Zr2Al3 [Fdd2]; DFT (r2SCAN); net magnetic moment μ: 0.0 μB/atom
NaPt3O4 [Pm-3n]; r2SCAN, from the Fermi surface; average Drude plasma frequency: 4.22 eV
Cs3TlF6 [Ia-3d]; a learned potential, on a structure that the potential relaxed and DFT didn't; volume after relaxation with a machine-learning interatomic potential instead of DFT: 24.48 Å3/atom; ΔE_f with both energy and relaxation from an ML potential instead of DFT: -2.538 eV per atom; machine-learned force field energy above the hull of competing phases (MLFF-optimised geometry, not optimised by DFT): 68 meV per atom; vs measured: Cs3TlF6 (I4/mmm): volume 22.22 Å³/atom (diffraction)
SrZnSi [P63/mmc]; DFT (PBEsol); smallest principal value of the phonon-limited resistivity tensor at 300 K: 42.73 micro-ohm cm; maximum-to-minimum directional resistivity ratio: 3.99; resistivity due to phonon scattering at 77 K, calculated with Ziman's formula: 8.33 micro-ohm cm; temperature coefficient of resistivity (TCR) due to electron-phonon scattering at 300 K: 0.37 % per K; Drude relaxation time at 300 K: 18.0 fs; ħω_p (PBEsol): 2.19 eV
RbFeCoH6 [P3m1]; DFT (r2SCAN); atomic volume: 16 Å3/atom
Ca2NiCd [Cmcm]; r2SCAN, for the best-conducting or the mean polarisation; lowest plasmon resonance energy (max-conductivity or avg. polarization): 9.18 eV
AsTeCl [C2/m]; r2SCAN+rVV10; theoretical density: 4.92 g/cm3; energy relative to competing phases: 33 meV per atom; cohesive energy of the solid: 2.67 eV per atom
HfNiRh6 [P4/mmm]; DFT (r2SCAN); max. atomic moment: 0.92 μ_B; magnetization: 0.19 T; absolute spin polarisation at the Fermi level: 35 %; min(E_non-FM) − E_FM: 6.5 meV per magnetic atom
KNaNb2N4 [I-4], temperature: 300, bands: hse06, carriers: holes, doping: 19; derived from HSE06 and from r2SCAN's bands fitted to HSE06's (with spin-orbit coupling); calculated band-gap energy (incl. SOC): 3.43 eV
DyPd2In [Fm-3m]; PBEsol, Reuss's bound at 300 K; bulk modulus in the Reuss approximation at 300 K calculated with the PBEsol functional: 113.4 GPa
Ba6HfTi5O18 [Amm2]; r2SCAN+rVV10; formation enthalpy: -3.5 eV per atom
ordered PbBr0.5Cl1.5 [Pmc21]; r2SCAN+rVV10; theoretical density: 6.27 g/cm3; energy relative to competing phases: 3 meV per atom; cohesive energy of the solid: 3.31 eV per atom